Computed values

Within PBEsol0, Li2SbNbO6 (R3) is found to have a calculated smallest direct gap of 5.313 eV.
ordered Hf<sub>0.5</sub>Zr<sub>0.5</sub>Si<sub>2</sub>N<sub>3</sub> (P3m1, no. 156) was studied in PET-OMat-S (machine-learned potential), where its formation energy equals -0.66 eV atom⁻¹.
hexagonal LaCl<sub>3</sub> (P6<sub>3</sub>/m, no. 176) ((0001)-plane biaxial strain: -0.8%) was studied in DFT-PBE, where its lattice parameter along the a axis equals 7.532 Å, its cell parameter along the c axis equals 4.403 Å, its theoretical density equals 3.765 g/cc, its average distance from each atom to its closest neighbor equals 2.963 Å, its shortest Cl nearest-neighbour distance equals 2.963 Å and its largest Cl–ligand distance in the first coordination shell equals 3.463 Å. When unstrained LaCl3 (P63/m) is measured, the density is 3.82 g/cm³. When unstrained LaCl3 (hexagonal, P63/m) is measured, a = 7.48, c = 4.36 Å.
Sr<sub>3</sub>AlN<sub>3</sub> (P6<sub>3</sub>/m, no. 176) was studied in DFT-PBEsol, where its formation energy equals -0.91 eV atom⁻¹.
Within DFT-PBE, K<sub>2</sub>SnI<sub>6</sub> (P4/mnc, no. 128) is found to have an electron effective mass m* of 0.35 m_e.
Within WC, Mn2CO (P-6m2) is found to have a magnetic moment of 1.51 Bohr magnetons per atom.
Within DFT-PBE, ordered CdSe<sub>0.5</sub>Te<sub>0.5</sub> (P3m1, no. 156) is found to have a calculated smallest direct gap of 0.247 eV.
NdCoO<sub>3</sub> (Pm-3m, no. 221) was studied in DFT-PBEsol, where its magnetic moment equals 0.00 Bohr magnetons per atom.
Al6P5As (Pmm2) was studied in DFT (LDA), where its hole eff. mass (directional harmonic avg.) equals 0.423 m_e.
Within HSE06@PBE, orthorhombic ZnSiN<sub>2</sub> (Pna2<sub>1</sub>, no. 33) is found to have a calculated smallest direct gap of 5.202 eV.
YI<sub>3</sub> (C2/m, no. 12) was studied in PBE+D3(BJ), where its theoretical density equals 4.678 g/cc, its average distance from each atom to its closest neighbor equals 3.017 Å, its lattice parameter along the a axis equals 7.442 Å, its unit-cell edge length b equals 12.88 Å, its cell parameter along the c axis equals 7.385 Å and its cell angle beta (conventional cell) equals 109.6 °. Experimentally, YI3 (trigonal, R-3) has a density of 4.62 g/cm³.
Within DFT-PBE, Ga2AlP2Sb (P3m1) (on the lattice of Ga2AlP2As) is found to have an average distance from each atom to its closest neighbor of 2.363 Å and a mean distance between the antimony site and the 4 closest atoms of 2.537 Å.
Within DFT (LDA), hcp Au is found to have a volume per atom of 16.7 A^3/atom. In the lab, it shows a volume of 17.77 Å³/atom (diffraction).
ZrO2 (P42/nmc) (at 7.5 GPa) was studied in DFT-PBEsol (remark: without LO-TO splitting), where its maximum zone-center phonon frequency (no LO-TO splitting) equals 676 cm^-1. Measurements on ZrO2 (tetragonal, P42/nmc) at ambient pressure find a highest zone-centre phonon of 648 cm⁻¹ (powder, Raman spectroscopy).
Li6MnCl8 (Fm-3m) was studied in MACE-MPA-0 (machine-learned potential), where its min. optical phonon freq. at Γ (imag. as negative) equals 96.97 cm^-1.
Within DFT-PBE, MgCd<sub>2</sub>Zn<sub>3</sub>O<sub>6</sub> (C222, no. 21) (+1% biaxial strain parallel to (010), zero out-of-plane strain) is found to have a hole eff. mass (directional harmonic avg.) of 0.361 m_e, an energy difference ΔE with respect to the unstrained lattice of 1.762 meV per atom and an average in-plane stress (tensile positive) of 2.264 GPa.